Simulation summary

When famatinite Cu₃SbS₄ (I4̄2m) (+0.8% uniaxial strain along [110]) is calculated with DFT (r2SCAN), the mean atomic volume is 19.4 A^3/atom. Experiment gives unstrained Cu3SbS4 (I-42m) a volume of 19.55 Å³/atom (diffraction).
We ran WC on hexagonal lanthanum oxide (P3̄m1) (+3.6% shear strain between [0001] and [1-100]) (remark: doubtful) and found that its directionally averaged hole effective mass (harmonic mean) is 1.545 m0.
When hexagonal In₂MgP₂ (P6₃/mmc) is calculated with hybrid DFT (HSE06), the D(E) averaged from about 0.2 eV below to about 0.2 eV above EF is 0.024 states/eV per atom.
We ran DFT (r2SCAN) on tetragonal GaFeMnW (P4₂22) (at 15 GPa) and found that its mean atomic volume is 11.9 A^3/atom.